DFT-HSE06 predicts that InGa<sub>2</sub>As<sub>3</sub> (#20) has a calculated widest gap near the Fermi level of 0.949 eV and a calculated gap between filled and empty levels of 0.949 eV. DD-RSH-CAM gives In substituting for Al in Ag2AlBO4 (I-4) (1 in 4) a calculated widest gap near the Fermi level of 3.422 eV and a calculated gap between filled and empty levels of 3.422 eV. DFT-HSE06 predicts that filled skutterudite ThRu<sub>4</sub>P<sub>12</sub> has a calculated widest gap near the Fermi level of 0.380 eV and a calculated gap between filled and empty levels of 0.380 eV. DFT-HSE06 predicts that a Pb<sub>Bi</sub> center in KBiO<sub>2</sub> (#15) (on 1 of 8 sublattice sites) has a calculated widest gap near the Fermi level of 1.676 eV, a calculated gap between filled and empty levels of 0.927 eV, a net spin moment of the cell of 1 μB and a largest spin moment on one atom of 0.183 μB. DD-RSH-CAM gives SrGaF<sub>5</sub> (#15) a calculated widest gap near the Fermi level of 13.16 eV and a calculated gap between filled and empty levels of 13.16 eV. DFT-r2SCAN predicts that In<sub>2</sub>GaAlAs<sub>4</sub> (#156) has a calculated widest gap near the Fermi level of 0.364 eV and a calculated gap between filled and empty levels of 0.364 eV. DFT-HSE06 gives a Ti<sub>In</sub> center in In<sub>6</sub>GaN<sub>7</sub> (#148) (on 1 of 12 sublattice sites) a calculated widest gap near the Fermi level of 1.298 eV and a calculated gap between filled and empty levels of 0.000 eV. DFT-HSE06 gives delafossite ScCuO2 (R-3m) a calculated widest gap near the Fermi level of 3.597 eV and a calculated gap between filled and empty levels of 3.597 eV. When ScCuO2 (R-3m) is measured, the optical gap is 3.88 eV (3-layer polytype, powder, UV-vis absorption spectra). DFT-HSE06 gives chalcopyrite copper thiogallate a calculated widest gap near the Fermi level of 2.180 eV and a calculated gap between filled and empty levels of 2.180 eV. As measured, it has a band gap of 2.43 eV (chalcopyrite). HSE06+D3(BJ) gives a Ge<sub>P</sub> center in phosphorus(V) sulfide (#15) (on 1 of 8 sublattice sites) (remark: doubtful) a calculated widest gap near the Fermi level of 1.128 eV. vdW-DF gives an As<sub>Te</sub> center (site 2 of 4) in Pb<sub>3</sub>Sn<sub>2</sub>SeTe<sub>4</sub> (#8) (on 1 of 12 sublattice sites) a calculated widest gap near the Fermi level of 0.359 eV and a calculated gap between filled and empty levels of 0.000 eV. r2SCAN+D4 gives MgAu<sub>2</sub>O<sub>4</sub> (#15) a calculated widest gap near the Fermi level of 1.853 eV and a calculated gap between filled and empty levels of 1.853 eV. DFT-HSE06 gives Hg<sub>2</sub>Zn<sub>6</sub>Se<sub>5</sub>STe<sub>2</sub> (#1) (closely spaced dopants) a calculated widest gap near the Fermi level of 1.109 eV and a calculated gap between filled and empty levels of 1.109 eV. PBEsol+D3(BJ) gives an I<sub>Se</sub> center in LiAgGa<sub>2</sub>Se<sub>4</sub> (#82) (on 1 of 20 sublattice sites) a calculated widest gap near the Fermi level of 1.106 eV and a calculated gap between filled and empty levels of 0.000 eV. In experiments on undoped Li0.5Ag0.5GaSe2 (alloy, I-42d), the band gap is 2.2 eV. HLE16 predicts that chalcopyrite copper aluminum selenide has a calculated widest gap near the Fermi level of 2.167 eV and a calculated gap between filled and empty levels of 2.167 eV. Experiment gives it a band gap of 2.7 eV. DFT-PBEsol gives a V<sub>Cr</sub><sup>0</sup> center in RbCrC<sub>2</sub>O<sub>6</sub> (#148) (supercell of 40 atoms) a calculated widest gap near the Fermi level of 1.020 eV and a calculated gap between filled and empty levels of 0.028 eV. DFT-HSE06 gives ordered In<sub>0.25</sub>Al<sub>0.75</sub>Sb (#115) a calculated widest gap near the Fermi level of 1.566 eV and a calculated gap between filled and empty levels of 1.566 eV. DD-RSH-CAM predicts that As substituting for Sb (next to 3 Al and 1 Ga) in GaAl3Sb4 (Pmm2) (1 in 16) has a calculated widest gap near the Fermi level of 1.380 eV and a calculated gap between filled and empty levels of 1.380 eV. DFT-HSE06 predicts that a V<sub>Se</sub><sup>0</sup> center (next to 1 Ga and 1 In) in InGaSe<sub>3</sub> (#9) (supercell of 30 atoms) has a calculated widest gap near the Fermi level of 2.139 eV and a calculated gap between filled and empty levels of 2.139 eV. DFT-HSE06 predicts that a Pb<sub>Ga</sub> center (site 3 of 4) in Ga<sub>4</sub>B<sub>3</sub>As<sub>7</sub> (#8) (on 1 of 12 sublattice sites) has a calculated widest gap near the Fermi level of 0.661 eV and a calculated gap between filled and empty levels of 0.000 eV. DFT-r2SCAN gives an As<sub>N</sub> center (next to 4 In and 2 Sc) in YSc<sub>2</sub>In<sub>3</sub>N<sub>6</sub> (#47) (on 1 of 24 sublattice sites) a calculated widest gap near the Fermi level of 0.276 eV and a calculated gap between filled and empty levels of 0.276 eV. DFT-PBEsol gives ordered InP<sub>0.75</sub>As<sub>0.25</sub> (#156) a calculated widest gap near the Fermi level of 0.276 eV and a calculated gap between filled and empty levels of 0.276 eV. HSE12s predicts that an O<sub>i</sub><sup>0</sup> center in Rb<sub>4</sub>AuBr<sub>3</sub> (#65) (supercell of 32 atoms) has a calculated widest gap near the Fermi level of 3.024 eV and a calculated gap between filled and empty levels of 3.024 eV. Hartree-Fock predicts that a P<sub>O</sub> center (4-fold site) in lutetium orthotantalate (#13) (on 1 of 16 sublattice sites) (remark: doubtful) has a calculated widest gap near the Fermi level of 9.106 eV. DFT (LDA) gives a Ga<sub>Zn</sub> center (site 1 of 3) in Cd<sub>3</sub>Zn<sub>3</sub>STe<sub>5</sub> (#1) (on 1 of 6 sublattice sites) a calculated widest gap near the Fermi level of 0.336 eV and a calculated gap between filled and empty levels of 0.000 eV. DFT-HSE06 gives a V<sub>Cl</sub><sup>0</sup> center (site 1 of 2) in Li<sub>2</sub>AgBiCl<sub>6</sub> (#146) (supercell of 30 atoms) a calculated widest gap near the Fermi level of 1.685 eV, a calculated gap between filled and empty levels of 1.685 eV, a net spin moment of the cell of 1 μB and a largest spin moment on one atom of 0.367 μB. DFT-HSE06 predicts that Ag2SnSiTe4 (Fmm2) has a calculated widest gap near the Fermi level of 0.688 eV and a calculated gap between filled and empty levels of 0.688 eV. r2SCAN50 predicts that a Xe<sub>i</sub><sup>0</sup> center in Cu<sub>2</sub>HfSSe<sub>2</sub> (#2) (supercell of 24 atoms) (remark: doubtful) has a calculated widest gap near the Fermi level of 2.734 eV. DFT-HSE06 predicts that a two-dimensional crystal of Sb2SSeTe has a calculated widest gap near the Fermi level of 0.856 eV and a calculated gap between filled and empty levels of 0.856 eV. DFT-r2SCAN gives a V<sub>As</sub><sup>0</sup> center in Ga<sub>2</sub>Al<sub>2</sub>P<sub>3</sub>As (#6) (supercell of 32 atoms) a calculated widest gap near the Fermi level of 0.666 eV and a calculated gap between filled and empty levels of 0.101 eV. HISS gives a Mg<sub>W</sub> center in tetragonal barium tungsten oxide (doped with 25% magnesium) (remark: doubtful: this method may have relaxed the cell to another structure than the given one) a calculated widest gap near the Fermi level of 4.179 eV, a calculated gap between filled and empty levels of 4.179 eV and a largest spin moment on one atom of 0.839 μB. DD-r2SCANH gives Sc<sub>4</sub>HfTiO<sub>10</sub> (#8) a calculated widest gap near the Fermi level of 6.070 eV and a calculated gap between filled and empty levels of 6.070 eV.